First-principles data

a-Ga-Zn-O (cation ratio Ga:Zn = 2:1), H atom (neighbours Ga at 1.66 Å (which has 3 O), Zn at 1.80 Å (3 O); nearest O at 2.51 and 2.71 Å) at an O vacancy holding one H (charge 0; as H on metal; the missing O was bonded to 2 Ga and 1 Zn; nearest metals Ga at 1.7 Å, Ga at 2.1 Å, Zn at 2.2 Å, Ga at 3.1 Å and Ga at 3.3 Å) / LAK on r2SCAN geometries (remark: a learned potential made the glass; it may ionize in a larger cell; this form is never the stable one in HSE06) / s-like net spin within the atom's PAW radius: 0.013 electrons
amorphous In-Ga-Zn oxide (In:Ga:Zn = 3:1:2), O atom (bonded to 3 In and 1 Zn; 2.66 Å from the defect) at an O vacancy (charge +2; the missing O was bonded to 2 In and 2 Zn; nearest metals Zn at 2.1 Å, In at 2.4 Å, In at 2.5 Å, Zn at 2.5 Å and In at 3.2 Å) / r²SCAN (remark: not checked against measurements; a learned potential made the glass; without the cell's charged background, about 0.2 eV higher per unit of positive charge; with the core hole its sign may differ) / O 1s XPS binding energy shift (initial-state approximation) referenced to the mean of all O sites in the defect-free film: 0.51 eV / initial-state O 1s core-level binding energy shift relative to the same atom in the defect-free structure: 0.56 eV
hydroxylated (101) surface of α-cristobalite SiO2, 4.9 OH nm⁻², all single silanols, reaction W(CO)6 → W(CO)5* + CO (neutral ligand's displacement), 1.63 nm² supercell / transition-state theory on rev-vdW-DF2//r2SCAN+rVV10 (remark: not checked against measurements) / log10(rate/s⁻¹) per free site from the gas at 1 Torr, 100 °C: -14.2 / log10(rate/s⁻¹) per free site from the gas at 1 Torr, 200 °C: -11.0 / log10(rate/s⁻¹) per free site from the gas at 1 Torr, 300 °C: -8.9 / log10(rate/s⁻¹) per free site from the gas at 1 Torr, 400 °C: -7.4 / log10 of the surface reaction rate constant in s⁻¹, starting from the adsorbed state, at 100 °C: -7.0 / log10 of the surface reaction rate constant in s⁻¹, starting from the adsorbed state, at 200 °C: -2.8
wurtzite AlN doped with 8.33% Sc on the cation sites, (0001) film, εxx = εyy = -3%, single SQS cell (Al44Sc4N48), single ferroelectric domain / DFT-LDA (remark: not checked against measurements) / clamped-film piezoelectric coefficient d33,f along the film normal: 2.99 pm/V
gas-phase formation of WO(OOH)Cl3 and HCl from WOCl4 and H2O2 by protonolysis / transition-state theory with Eckart tunneling on PBE0-D3(BJ)//ωB97X-D3(BJ) (remark: the same calculation in ωB97M-V missed its lab check on rates) / log10 k at 100 °C (high-pressure limit, k in cm³ molecule⁻¹ s⁻¹): -17.0 / log10 k at 200 °C (high-pressure limit, k in cm³ molecule⁻¹ s⁻¹): -16.4 / log10 k at 300 °C (high-pressure limit, k in cm³ molecule⁻¹ s⁻¹): -16.0 / log10 k at 400 °C (high-pressure limit, k in cm³ molecule⁻¹ s⁻¹): -15.7
gaseous GeHI2, name: diiodogermyl radical / ωB97X-D3(BJ) / E_ZPE: 0.239 eV
amorphous In-Ga-Zn-O (In:Ga:Zn = 2:2:1), Ga atom (bonded to 4 O; 4.00 Å from the defect) at interstitial H (charge -1; as H on metal; nearest metals Ga at 1.6 Å, Ga at 2.4 Å, Zn at 2.5 Å, Zn at 3.0 Å and In at 3.5 Å) / LAK on r2SCAN geometries (remark: such values missed their lab check; a learned potential made the glass; usually not the lowest form at this charge; includes a lasting rearrangement of the glass) / quadrupole interaction constant C_Q of the ⁷¹Ga nucleus: -13.5 MHz
the gas-phase reaction TiCp2H2 → TiCp2H + H / CCSD(T)//PBE0-D3(BJ) (remark: not checked against measurements) / bond dissociation enthalpy at 298 K: 238.7 kJ mol⁻¹
the reaction SiIOC(CH3)(CHC(CH3)(O))* → SiOC(CH3)(CHC(CH3)(O))* + I* on Si-terminated NiSi2(111) / RPBE//rev-vdW-DF2 (remark: close to its periodic image, so may depend on the cell's size) / barrier height from the adsorbed reactant to the transition state: 0.30 eV
TiAl3 (I4/mmm, #139), Ga diffusing by the vacancy mechanism, substituting for Al, as a complex with a vacant Al site / PBEsol on r2SCAN geometries (remark: the same calculation in r2SCAN missed its lab check; an upper bound) / activation energy of diffusion at a fixed vacancy concentration: 0.80 eV
CH2OH adsorbed on Si/Ti-terminated Ti5Si3(0001) / RPBE//rev-vdW-DF2 (remark: the same calculation in rev-vdW-DF2 missed its lab check; its magnetic state may differ from rev-vdW-DF2's; the program warned about an electronic state) / formation energy E_f with respect to gaseous CH4, H2O and H2: 0.64 eV
monolayer of MoS2, with one top S in 16 missing, recoil ejection of S from the surface, kick along the outward normal to the S atom, which has 3 S-Mo bonds to the surface and is outermost, 1.40 nm² cell at 0 K, one trajectory after a recoil of 6.603 eV / r2SCAN molecular dynamics / out-of-plane kinetic energy of the sulfur atom at 8.73 fs: 5.20 eV / out-of-plane kinetic energy of the sulfur atom at 19.5 fs: 2.96 eV / out-of-plane kinetic energy of the sulfur atom at 34.84 fs: 1.14 eV / out-of-plane kinetic energy of the sulfur atom at 54.41 fs: 0.67 eV / out-of-plane kinetic energy of the sulfur atom at 84.14 fs: 0.44 eV
the reaction RuO3(OH)* → RuO4* + H* on Al-terminated RuAl(100) / harmonic transition-state theory on optB88-vdW//rev-vdW-DF2 (remark: the same calculation in rev-vdW-DF2 missed its lab check on barriers) / log10(kf/s⁻¹) at 200 °C: 0.2 / log10(kf/s⁻¹) at 300 °C: 2.3 / log10(kf/s⁻¹) at 400 °C: 3.8
LiRuGa2 (Fm-3m, #225) / RPBE / lattice constant a: 6.116 Å [expt.: a = 6.077 Å (diffraction)]
silicon–indium neutral-atom pair in isolation, lowest-lying state found, measured from the free-atom dissociation limit / scalar-relativistic r2SCAN (remark: not checked against measurements) / potential energy of interaction with the atoms 0.25 Å apart: 7420.5 eV / potential energy of interaction with the atoms 0.3 Å apart: 4933.1 eV / potential energy of interaction with the atoms 0.35 Å apart: 3434.4 eV / potential energy of interaction with the atoms 0.4 Å apart: 2419.0 eV / potential energy of interaction with the atoms 0.45 Å apart: 1739.1 eV / potential energy of interaction with the atoms 0.5 Å apart: 1281.8 eV
Si (Fd-3m, #227), 60° perfect dislocation, Burgers vector 1/2⟨110⟩, line along ⟨110⟩, glide plane (111), core structure: glide set, with a 5/7 ring and its core atoms paired along the line, dipole array with cores 18 Å apart / dielectric-dependent r2SCAN hybrid on r2SCAN geometries (remark: not checked against measurements) / total dislocation energy per unit length, core plus elastic: 1.118 eV/Å
gas-phase reaction Ti(N(CH3)2)2Cl2 → TiH(N(CH3)2)Cl2 + CH3NCH2 / transition-state theory on r2SCAN-D4//PBE0-D3(BJ) with Lindemann falloff (remark: the same calculation in ωB97M-V missed its lab check on main-group rates; the saddle lies below the separated products) / log10 k(T, p) in s⁻¹ for T = 300 °C, p = 100 Pa, bath gas N2: -6.2
4H-SiC, C-site Y (Y_C), 4H polytype, C k site, charge state +2, 1 unpaired electron, Y relaxed off-site, free-carrier scattering neglected, defect concentration 1×10²⁰ cm⁻³ / HSE06 (partly with r2SCAN force constants) + T-matrix and Boltzmann transport (remark: the same calculation in r2SCAN missed its lab check on dopants that give free carriers; the defect's scattering is probably a little low; leaves out scattering by the defect's spin or reorientation; from a small supercell, whose images affect the defect strongly) / average rate of phonon scattering by defects at 2 THz: 2.8 ns⁻¹ / average rate of phonon scattering by defects at 3 THz: 170 ns⁻¹ / average rate of phonon scattering by defects at 4 THz: 130 ns⁻¹ / average rate of phonon scattering by defects at 6 THz: 200 ns⁻¹ / average rate of phonon scattering by defects at 8 THz: 240 ns⁻¹ / average rate of phonon scattering by defects at 12 THz: 250 ns⁻¹
SiCl2(CH3)2(ads) → SiCl2CH3(ads) + CH3(ads) on Ru(0001) / harmonic transition-state theory on RPBE//rev-vdW-DF2 (remark: the path may rise further; only an estimate, as no saddle converged; further bonds break past the saddle; the reactant is unbound in this method, so this means little) / log10(kf/s⁻¹) at 200 °C: 8.0 / log10(kf/s⁻¹) at 300 °C: 8.7 / log10(kf/s⁻¹) at 400 °C: 9.2
CH3C(CH3)OH(a) → CH3C(CH2)OH(a) + H(a) on the Rh(111) facet / r2SCAN+rVV10//rev-vdW-DF2 (remark: the same calculation in rev-vdW-DF2 missed its lab check; the slab's lower magnetic state isn't used) / barrier height from the adsorbed reactant to the transition state: 0.51 eV
charge-compensated wurtzite Al0.83Sc0.17N with 2.08% of the cation sites and 2.08% of the N sites vacant, zero external stress, random alloy modelled by one Al39Sc8N47 SQS / GGA-PBEsol / static dielectric constant perpendicular to c at fixed strain: 9.46 / ε33^S (static): 12.29
aqueous Ge(OH)2F-OGe(OH)3 + F⁻ reaction (Ge–O cleavage, GeO2 cluster model), plus 3 explicit H2O, etchant conc. 1 M, proceeding associatively / LC-ωPBE-D3(BJ)/SMD//B3LYP-D4 (remark: this method missed its lab check) / G(reactant complex) − G(separated reactants) at 25 °C: 5.1 kJ mol⁻¹ / activation free energy from the separated reactants to the first transition state (Ge–F bond formation) at 25 °C: 16.2 kJ mol⁻¹ / Gibbs free energy at 25 °C of adduct intermediate Int1 referenced to the infinitely separated reactants: -18.6 kJ mol⁻¹ / ΔG‡(TS2) with respect to the separated reactants for Ge–O bond formation at 25 °C: 12.8 kJ mol⁻¹ / second-intermediate free energy referenced to the free reactants (adduct, 25 °C): 1.8 kJ mol⁻¹ / Gibbs energy ΔG of transition state 3 (involving 2 hydrogen transfers) at 25 °C referenced to the reactants at infinite separation: 32.2 kJ mol⁻¹
NbBr5 (Pnma, #62) / rev-vdW-DF2 (remark: not checked against measurements) / Gibbs free energy of formation at 200 °C from solid Nb and Br2 gas at 1 bar (harmonic approximation): -0.814 eV atom⁻¹ / Gibbs free energy of formation at 300 °C from solid Nb and Br2 gas at 1 bar (harmonic approximation): -0.752 eV atom⁻¹ / Gibbs free energy of formation at 400 °C from solid Nb and Br2 gas at 1 bar (harmonic approximation): -0.690 eV atom⁻¹
aqueous conversion of [Co(C3H2O4)(H2O)4] (octahedral, quartet, ligand bound by 2 carboxyl O) to [Co(C3H2O4)(H2O)5] (octahedral, quartet, ligand bound by 1 carboxyl O), balanced by liquid water; ligand, in any protonation state: malonate / ωB97M-V/SMD//B3LYP-D4 with no outer waters (remark: not checked against measurements) / standard Gibbs free energy change at 25 °C: 20.3 kJ mol⁻¹
nitrided SiO2/Si(001), N atom (bonded to 3 Si at 1.71 to 1.83 Å; 3.4 Å from the defect's centre; 0.4 Å into the amorphous SiO2 from the interface) at a Si dangling bond (backed by three Si) (charge -1; 1.0 Å into the Si from the interface) in a stack / HSE06 ΔSCF (remark: atoms' shifts narrowly missed their lab check; one small model of the interface) / N 1s BE (vs. Si VBM, calibrated to one measured peak): 396.87 eV
TiN (Fm-3m, #225), pure shear stress on the (001) plane in the [110] direction / RPBE / τ_true at shear strain γ = 21%: 29.6 GPa / τ_true at shear strain γ = 24.5%: 31.6 GPa / τ_true at shear strain γ = 28%: 31.9 GPa / τ_true at shear strain γ = 29.8%: 31.3 GPa / τ_true at shear strain γ = 31.5%: 30.3 GPa
S substituting for Ni at the coincidence interface of Pnma NiSi(010) with Ta-terminated WC-type TaN(0001), one solute per 1.42 nm² of interface, lattice-matched at 5:19 surface cells with a 7.4° twist, mismatch strain of 3.5% and -3% taken up by TaN / GGA-PBEsol (remark: not checked against measurements; an idealized interface, with no sites tried inside the TaN) / segregation energy at the most stable site, relative to a substitutional site in bulk NiSi (negative = favorable segregation): -2.65 eV
HfZrO4 (Pc, #7), C–vacancy complex (C_O–Vac_O), polar orthorhombic phase, Hf and Zr in alternate (001) planes, charge +1, spin 1/2, on the O site with 2 Hf and 2 Zr at a mean 2.19 Å and the O site with 2 Hf and 2 Zr at a mean 2.19 Å, about C1 symmetry / r2SCAN on HSE06 geometries (remark: this charge is never the stable one) / integrated spin density summed over all C sites: 0.68 electrons / integrated spin density summed over all Hf sites: 0.02 electrons / integrated spin density summed over all O sites: 0.21 electrons / integrated spin density summed over all Zr sites: 0.09 electrons
SiGe (F-43m) with In replacing 3.12% of the Si atoms (7.3×10²⁰ cm⁻³), ordered alloy, neutral dopants in a periodic supercell, undoped r2SCAN lattice parameters, without SOC / r²SCAN (remark: the same calculation in HSE06 missed its lab check) / calculated shift in band-gap energy when the undoped host is given as many holes, balanced by a uniform negative background charge: 0.016 eV / m*h,opt of the undoped host at matched carrier density with jellium compensation: 0.318 m₀ / bare plasma energy of the undoped host with the same number of holes in jellium: 1.78 eV
magnesium–tantalum neutral-atom pair in isolation, lowest state found, head-on (180° c.m. scattering), c.m. energies / scalar-relativistic MP2 (remark: not checked against measurements) / classical turning point at 300 eV: 0.757 Å / classical turning point at 1000 eV: 0.537 Å / classical turning point at 3000 eV: 0.3709 Å
butanal adsorbed on Si0.5Ge0.5(100)-(2×1), with one H on each dimer atom, coverage 0.82 per nm², reacted: C4H9O (with H from the surface, on Si) / r2SCAN+rVV10 (remark: not checked against measurements; one random arrangement of the alloy; other products may be lower) / E_ads for reactive adsorption from the gas phase (negative if exothermic): -1.98 eV
gaseous CHF2, name: difluoromethyl radical / ωB97X-D3(BJ) / r(C-H): 1.091 Å / center-to-ligand C-F separation: 1.328 Å / F-C-F bond angle: 111 ° / F–C–H valence angle: 114 °